DFT results

| formula | symmetry | case | functional | remark | highest zone-center phonon [cm⁻¹] | expt. |
|---|---|---|---|---|---|---|
| full-Heusler Co$_2$FeAl | - | - | DFT-r2SCAN | without LO-TO splitting | 362 | - |
| Ti$_2$VAu | P4$_2$/mmc | - | DFT-PBEsol | without LO-TO splitting | 356 | - |
| NaH2N | P-421m | -1.5% biaxial strain in the (001) plane, other dimensions held | DFT (LDA) | without LO-TO splitting | 3212 | unstrained NaH2N (Fddd): highest zone-centre phonon = 3258 cm⁻¹ (powder, 295 K, Raman spectroscopy) |
| YMoGe | P4/nmm | using the YTaGe cell parameters | HISS | doubtful; without LO-TO splitting | 254 | - |
| Nb$_2$TiSiC$_4$ | P3m1 | - | PET-OMAD-S (machine-learned potential) | without LO-TO splitting | 712 | - |
| Zn$_4$SSe$_3$ | R3m | - | DFT-PBEsol | without LO-TO splitting | 313 | - |
| CuAl3As2Se2 | P-4m2 | - | DFT-PBEsol | without LO-TO splitting | 394 | - |
| CdMg$_2$SeTe$_2$ | I-4m2 | - | PET-OMAD-S (machine-learned potential) | without LO-TO splitting | 276 | - |